r2SCAN0 gives trigonal C4 Si3 Ti1 (space group P3m1) (4.5 GPa) a calculated electronic band gap of 2.42 eV.
r2SCAN+rVV10+SOC predicts that trigonal Nb1 S6 Sb1 Sr1 (space group P312) (uniaxial [0001] strain of +3%, laterally clamped) has a calculated electronic band gap of 0.24 eV.
PBE+rVV10L predicts that hexagonal Ca5 O6 Zn1 (space group P-6m2) has a calculated minimum direct energy gap of 2.452 eV.
rev-vdW-DF2 predicts that orthorhombic H2 In1 O2 Rb1 (space group Amm2) has a crystallographic density Dx of 3.941 g cm⁻³, a mean NN distance of 1.457 Å, a length of lattice vector a of 4.101 Å, a lattice parameter b of 4.104 Å, a c-axis length of 11.73 Å and an average first-shell bond length around the Rb site of 2.590 Å.
r2SCAN meta-GGA predicts that Ge5SiN8 (space group I-4) has an average electron effective mass of 0.26 m₀.
DFT-LDA gives Ga4P3As (space group P-4m2) (-2.4% biaxial strain in the (001) plane) a strain energy of 10.90 meV/atom and a mean biaxial stress (tension positive) of -3.648 GPa.
PBE0 gives cubic Mg4 O8 Pb1 Si1 (space group F-43m) a calculated electronic band gap of 4.14 eV.
DFT (PBE) predicts that rhombohedral Al2 As1 In2 Sb3 (space group R3m) has a formation energy per atom of -0.17 eV atom⁻¹.
PBE+D3(BJ) gives tetragonal Cd1 O2 Sn1 (space group P4mm) (0.5 GPa) a calculated minimum direct energy gap of 1.027 eV.
DFT (PBE) predicts that B20 iron monosilicide (uniaxially strained by +0.8% along [001]) has a lowest zone-center optical phonon frequency (negative if imaginary) of 205.4 1/cm.
DFT (PBE) predicts that NbFeSb (space group F-43m) has an incompressibility of 165 GPa.
DFT-LDA gives monoclinic F2 O1 Sn2 (space group C2/m) a calculated minimum direct energy gap of 2.475 eV.
r2SCAN meta-GGA gives rhombohedral Hg1 K4 P2 (space group R-3m) (remark: doubtful) a harmonic mean of the directional hole effective masses of 2.430 m₀.
DFT (PBEsol) predicts that orthorhombic Hf2 N5 Ti3 (space group Immm) has a length of lattice vector a of 3.067 Å, a lattice parameter b of 4.348 Å, a c-axis length of 15.30 Å, a crystallographic density Dx of 9.290 g cm⁻³ and a mean NN distance of 2.136 Å.
DFT (PBEsol) predicts that monoclinic Hf1 O8 Si3 (space group C2/m) has an average electron effective mass of 0.84 m₀.
DFT-LDA predicts that monoclinic H2 O1 Sn2 (space group C2/m) (remark: doubtful: it includes the strain energy of another functional's geometry) has a formation energy per atom of -0.40 eV atom⁻¹.
GFN1-xTB (tight binding) predicts that 2H-tungsten diselenide (biaxially strained by +1.6% in the (0001) plane, cell otherwise fixed) has a strain energy of 6.036 meV/atom and a mean biaxial stress (tension positive) of 3.088 GPa.
PBE+U predicts that orthorhombic F6 In1 Ni1 Rb1 (space group Imma) has a highest spin moment of any atom of 1.840 μ_B.
PET-OMAD-S+D3(BJ) (machine-learned potential) predicts that monoclinic Al2 Cu2 S3 Se1 (space group C2) (remark: without LO-TO splitting) has a maximum zone-center phonon frequency (no LO-TO splitting) of 447 1/cm.
AM05 predicts that monoclinic Co1 Ge1 Pt1 Si1 (space group P21/m) has a formation energy per atom of -0.56 eV atom⁻¹.
DFT (PBE) predicts that cubic F6 In1 Li1 Tl2 (space group Fm-3m) (uniaxially strained by +1% along [001]) (remark: without LO-TO splitting) has a maximum zone-center phonon frequency (no LO-TO splitting) of 451 1/cm.
DFT-LDA predicts that antifluorite magnesium germanide has a G_VRH of 46.83 GPa, a Young's modulus (Voigt–Reuss–Hill average) of 110.3 GPa, a C11 of 120.5 GPa, a C12 of 25.21 GPa and a C44 of 46.31 GPa. As measured, it has a shear modulus of 46.8 GPa (Voigt average from measured stiffnesses), a C11 of 118 GPa (single crystal, 298 K, adiabatic), a C12 of 23 GPa (single crystal, 298 K, adiabatic) and a C44 of 46.5 GPa (sound velocities).
rev-vdW-DF2 predicts that monoclinic Cr1 Ta1 Te4 (space group P2/m) (uniaxially strained by -1% along [010]) has a total magnetic moment per atom of 0.42 μ_B/atom.
PET-OMat-S (machine-learned potential) predicts that rhombohedral Co1 Ni4 Si10 (space group R-3m) (-2.4% (0001) biaxial strain) has a strain energy of 10.69 meV/atom and a mean biaxial stress (tension positive) of -5.623 GPa.